Calculations on GaAlN2 in P3m1 (biaxially strained by -1% in the (0001) plane) with HSE06@PBE yield a theoretical smallest direct gap of 3.903 eV.
Calculations on PtNiCo2 in P4mm (at the lattice parameters of PtNiSi2) with GGA-PBEsol yield a mean distance to the nearest neighbour of 2.386 Å and a mean distance from the Co site to its 10 nearest neighbours of 2.565 Å.
Calculations on In5ScN6 in P31m with GFN1-xTB (tight binding) yield a shear modulus (Hill average) of 27.22 GPa, a Young's modulus (Hill average) of 73.34 GPa, an elastic constant C11 of 133.2 GPa, an elastic constant C12 of 69.39 GPa, an elastic constant C13 of 48.32 GPa and an elastic constant C33 of 125.2 GPa.
Calculations on NaNbO3 in R3m with GGA-PBE yield a density of 4.275 g/cm³, a mean distance to the nearest neighbour of 2.024 Å, a lattice constant a of 5.628 Å, a lattice constant c of 6.963 Å and a mean distance from the Na site to its 12 nearest neighbours of 2.837 Å. In experiments on NaNbO3 (orthorhombic, Pbcm), the density is 4.55 g/cm³.
Calculations on an ultrathin sheet of zirconium(IV) molybdate (uniaxial strain ε_yy = +1.6%, y in-plane and ⊥ shortest lattice vector) with GGA-PBEsol yield an ionization potential of 8.8 eV.
With rigid-ion Morse (force field), we obtain for cubic strontium titanium trioxide (relaxed from Pm-3m) a shear modulus (Hill average) of 96.33 GPa, a Young's modulus (Hill average) of 242.9 GPa, an elastic constant C11 of 255.2 GPa, an elastic constant C12 of 125.9 GPa, an elastic constant C44 of 125.9 GPa and a Poisson's ratio (Hill average) of 0.261. Measurements on SrTiO3 (Pm-3m) find a shear modulus of 117 GPa (cubic perovskite), a Young's modulus of 285 GPa, a C11 of 311.6 GPa (cubic perovskite, single crystal, 295 K, resonant ultrasound spectroscopy), a C12 of 103 GPa (cubic perovskite), a C44 of 123.6 GPa (cubic, single crystal) and a Poisson's ratio of 0.24.
Calculations on Hf2SnSiO8 in Imm2 with MACE-MPA-0 (machine-learned potential) yield a bulk modulus of 203 GPa.
With GGA-PBE, we obtain for zinc pyroarsenate in C2/m (biaxially strained by +1.2% in the (010) plane) a lattice constant a of 6.857 Å, a lattice constant b of 8.500 Å, a lattice constant c of 4.934 Å, a density of 4.689 g/cm³, a mean distance to the nearest neighbour of 1.777 Å and a shortest distance from As to its first shell of neighbours of 1.710 Å.
With GGA-PBEsol, we obtain for MgAgZn2 in Fm-3m (at 4 GPa) a lattice constant a of 6.227 Å, a density of 7.235 g/cm³, a mean distance to the nearest neighbour of 2.696 Å, a shortest distance from Zn to its first shell of neighbours of 2.696 Å, a longest distance from Zn to its first shell of neighbours of 2.696 Å and a change in volume of -4.294 %.
Calculations on BaNaAgSnSe4 in C2 (at 2 GPa) with r2SCAN+D3(BJ) (remark: without LO-TO splitting) yield a highest zone-center phonon of 250 cm-1.
Calculations on Cd2MnTe3 in Cm (uniaxial strain ∥ [010]: +1%) with LDA yield an electron effective mass of 0.13 m_e.
Calculations on Pb2SSe in Pmm2 with revPBE yield a volume of 30 Å³/atom.
With GGA-PBE, we obtain for an ultrathin sheet of hafnium(IV) sulfide (under an in-plane biaxial strain of +0.75%) (remark: without LO-TO splitting) a highest zone-center phonon of 312 cm-1.
With GGA-PBEsol, we obtain for Zr2TiSe6 in P-3m1 a density of states within about 0.2 eV of the Fermi level of 0.486 states/eV per atom.
Calculations on CuTi in Pm-3m (at the lattice parameters of CuZr) with WC (remark: doubtful) yield a density of states within about 0.2 eV of the Fermi level of 0.868 states/eV per atom and a spin polarisation near the Fermi level of 2.56 %.
With PBE+U, we obtain for GeZrO4 in Cmmm a hole mass (harmonic mean over directions) of 1.751 m_e.